Lattice constant c: calculated and measured

RbCoCl3 (P63/mmc)
- calculated, DFT-PBEsol: 5.749 Å
- measured: 5.999 Å (297 K, neutron powder diffraction)
- measured: 5.996 Å (hexagonal, CsNiCl3 type, single crystal, single-crystal X-ray diffraction)
- measured: 5.951 Å (1.5 K, neutron powder diffraction)

La7Rh3 (P63mc)
- calculated, DFT-PBE: 6.603 Å
- calculated, DFT-r2SCAN: 6.649 Å
- measured: 6.434 Å (D10_2 type, X-ray diffraction)
- measured: 6.505 Å (polycrystal, 295 K, powder X-ray diffraction)

LuB4 (P4/mbm)
- calculated, DFT-r2SCAN: 3.968 Å
- measured: 3.974 Å

4H-ZnS (P63mc)
- calculated, DFT-r2SCAN: 12.47 Å
- calculated, DFT-PBEsol: 12.4 Å
- calculated, DFT (LDA): 12.28 Å
- calculated, DFT-PBE: 12.6 Å
- calculated, DFT-HSE06: 12.54 Å
- measured: 12.44 Å (4H)
- measured: 12.46 Å (4H)

hexagonal NiTe
- calculated, DFT-PBEsol: 5.179 Å
- calculated, DFT-r2SCAN: 5.295 Å
- calculated, DFT-PBE: 5.289 Å
- measured: 5.35 Å (293 K)
- measured: 5.358 Å (NiAs type, 298 K)

Ba3MnTa2O9 (P-3m1)
- calculated, PBE+U: 7.232 Å
- measured: 7.156 Å (perovskite, ceramic)

Nb5Ge3 (I4/mcm)
- calculated, DFT (LDA): 5.061 Å
- calculated, DFT-HSE06: 5.094 Å
- calculated, DFT-PBE: 5.165 Å
- calculated, PBE0: 5.12 Å
- calculated, DFT-r2SCAN: 5.14 Å
- measured: 5.152 Å (α, Mo5Si3 type)
- measured: 5.136 Å (W5Si3 type)
- measured: 5.135 Å (tetragonal, X-ray diffraction)
- measured: 5.15 Å (W5Si3 type)

LaCr2Si2C (P4/mmm)
- calculated, DFT-r2SCAN: 5.433 Å
- calculated, DFT-PBEsol: 5.383 Å
- measured: 5.43 Å (polycrystal, powder XRD)

AlB2-type BaGa2 (P6/mmm)
- calculated, DFT-r2SCAN: 5.137 Å
- calculated, DFT-PBEsol: 5.064 Å
- measured: 5.064 Å (AlB2 type)

ErTlSe2 (R-3m)
- calculated, DFT-PBEsol: 22.23 Å
- measured: 23.2 Å (α-NaFeO2 type)

SrAl2Ge2 (P-3m1)
- calculated, DFT-PBEsol: 7.371 Å
- calculated, DFT-PBE: 7.506 Å
- measured: 7.448 Å (trigonal CaAl2Si2-type, 300 K, powder X-ray diffraction)
- measured: 7.443 Å (trigonal CaAl2Si2-type, single crystal, 200 K, single-crystal X-ray diffraction)

NaSmS2 (R-3m)
- calculated, DFT (LDA): 19.13 Å
- measured: 19.87 Å (α-NaFeO2 type, X-ray diffraction)
- measured: 19.99 Å (powder, diffraction)